Computed values

In experiments on Ga0.75Al0.25As (alloy, F-43m), the band gap is 1.81 eV (film, 300 K, direct, reflectivity). We ran HSE06@PBE on Ga3AlAs4 (I-42m) (+3% uniaxial strain along [100], other dimensions held) and found that its computed minimum direct band gap is 1.174 eV.

In the lab, unstrained In0.5Ga0.5P (alloy, F-43m) shows a highest zone-centre phonon of 372 cm⁻¹ (infrared transmission). When ordered In0.5Ga0.5P (P3m1, No. 156) (-3% isotropic strain within the (0001) plane) is calculated with MACE-MPA-0+D3(BJ) (machine-learned potential) (remark: without LO-TO splitting), the highest phonon wavenumber at q = 0 (without LO–TO splitting) is 378 cm^-1.

We ran PBE on Zr2HfC3 (P-3m1) and found that its formation enthalpy is -0.95 eV/atom.

Experimentally, Sn (Fd-3m) has a volume of 34.19 Å³/atom (diffraction). We ran r²SCAN on diamond cubic Sn and found that its atomic volume is 35.2 Å³/atom.

We ran vdW-DF-cx on WReTe4 (P-6m2) (on the lattice of TiReTe4) and found that its density of states within about 0.2 eV of the Fermi energy is 0.460 states/eV per atom.

We ran PBEsol0 on Rb2MoO4 (C2/m) (+2.25% uniaxial strain along [100], other dimensions held) and found that its computed band gap is 6.65 eV.

We ran PET-MAD-S 1.6 (machine-learned potential) on B2AlP2As (P3m1, No. 156) and found that its lowest optical phonon frequency at Γ (imaginary shown as negative) is 110.0 cm^-1.

We ran RPBE on Sn2ZrTiO6 (P4mm, No. 99) (remark: doubtful: it includes the strain energy of another functional's geometry) and found that its formation enthalpy is -2.12 eV/atom.

We ran PBEsol on HfSn2SiO8 (Pmmm, No. 47) (remark: without LO-TO splitting) and found that its highest phonon wavenumber at q = 0 (without LO–TO splitting) is 863 cm^-1.

When Cd2Zn3S3Se2 (R3m, No. 160) (-0.8% isotropic strain within the (0001) plane) is calculated with LDA, the strain along the (0001) plane normal is 0.602 %.

When Mg2Co3Cu3C2 (P-4m2, No. 115) is calculated with MACE-MPA-0 (machine-learned potential) (remark: without LO-TO splitting), the highest phonon wavenumber at q = 0 (without LO–TO splitting) is 526 cm^-1.

We ran HSE06@PBE on SnSi3O8 (C2/m) (-3% biaxial strain in the (010) plane, other dimensions held) and found that its computed minimum direct band gap is 6.212 eV.

When In4SeS3 (P1) (+1.5% biaxial strain in the (001) plane) is calculated with PBEsol+D3, the computed band gap is 1.23 eV.

We ran PBE on Ni3Cu3Sn2 (Pmm2, No. 25) (at a pressure of 6 GPa) and found that its atomic volume is 13.2 Å³/atom.

Experiment gives MoS1.5Se0.5 (alloy, P63/mmc) an optical gap of 1.79 eV (1 layer, photoluminescence). When ordered MoS1.5Se0.5 (P21/m, No. 11) (-1.2% isotropic strain within the (001) plane) is calculated with HSE06@PBE, the computed band gap is 1.34 eV.

Experiment gives unstrained ZnSiO3 (C2/c) a volume of 11.05 Å³/atom (diffraction). We ran SevenNet-0 (machine-learned potential) on ZnSiO3 (Ibam) (+0.5% uniaxial strain along [010]) and found that its atomic volume is 14.5 Å³/atom.

We ran PBEsol on KAlRu2O6 (Imm2, No. 44) (-1% isotropic strain within the (001) plane) (remark: doubtful: the average over energy may be far from the value at the Fermi level itself, and can even change the other way) and found that its density of states within about 0.2 eV of the Fermi energy is 0.639 states/eV per atom.

We ran PET-OMat-S (machine-learned potential) on Cd2PCl (P3m1) and found that its formation enthalpy is -0.45 eV/atom.

We ran MACE-MPA-0 (machine-learned potential) on La2GaInO6 (R-3, No. 148) and found that its C11 is 230.2 GPa, its C12 is 141.3 GPa, its C13 is 85.74 GPa, its C33 is 234.8 GPa and its C44 is 21.68 GPa.

We ran PET-MAD-S 1.6 (machine-learned potential) on TlGeI3 (Cmcm, No. 63) and found that its Voigt–Reuss–Hill shear modulus is 9.62 GPa, its Hill Young's modulus EH is 24.73 GPa, its polycrystalline Poisson's ratio ν (Hill average) is 0.285, its longitudinal wave velocity of the polycrystalline aggregate is 2.338 km s⁻¹, its aggregate shear-wave velocity VS is 1.281 km s⁻¹ and its elastic Debye temperature θD is 127.3 K.

When In2GaAlAs4 (Cm, No. 8) is calculated with PBE, the smallest first-neighbour distance of indium is 2.649 angstrom and the longest In bond length in the first coordination shell is 2.680 angstrom.

We ran r2SCAN+rVV10 on Fe2RhCo (Cmmm, No. 65) (+1.5% isotropic strain within the (100) plane) and found that its computed band gap is 0.00 eV.

We ran optB88-vdW on PbSb2Te4 (R-3m) (+3% biaxial strain in the (0001) plane) (remark: doubtful: the gap is so narrow that the bands may be crossed or inverted) and found that its computed minimum direct band gap is 0.143 eV.

When Ag3SBr (R3, No. 146) is calculated with PET-OMAD-S (machine-learned potential), the formation enthalpy is -0.16 eV/atom.

Experimentally, SiO2 (amorphous) at ambient pressure has a band gap of 8.9 eV (approximate). We ran PBE on SiO2 (I4/mmm) (at 3 GPa) and found that its computed band gap is 5.44 eV.

When Ag3In4 (I4/mmm, No. 139) is calculated with PBEsol, the density of states within about 0.2 eV of the Fermi energy is 0.332 states/eV per atom.

We ran PBE on ordered CoGa0.5Al0.5 (P4/mmm, No. 123) (ε_biax = +2% in the (110) plane, all other strains zero) and found that its computed band gap is 0.00 eV.

We ran rVV10 on ScGe2SbTe5 (P3m1, No. 156) (-0.8% isotropic strain within the (0001) plane) and found that its strain along the (0001) plane normal is 0.646 %.

When ThIrPb (P-62m, No. 189) is calculated with r²SCAN, the formation enthalpy is -0.74 eV/atom.

When K2InBO4 (F-43m, No. 216) is calculated with MS2, the computed minimum direct band gap is 2.358 eV.

When HfMoN2 (P4/mmm, No. 123) is calculated with PET-OMAD-S (machine-learned potential), the formation enthalpy is -1.11 eV/atom.

In the lab, unstrained Gd2CuO4 (I4/mmm) shows a volume of 12.75 Å³/atom (diffraction). We ran MACE-MPA-0 (machine-learned potential) on Gd2CuO4 (I4/mmm) (-1.5% uniaxial strain along [110]) and found that its atomic volume is 12.9 Å³/atom.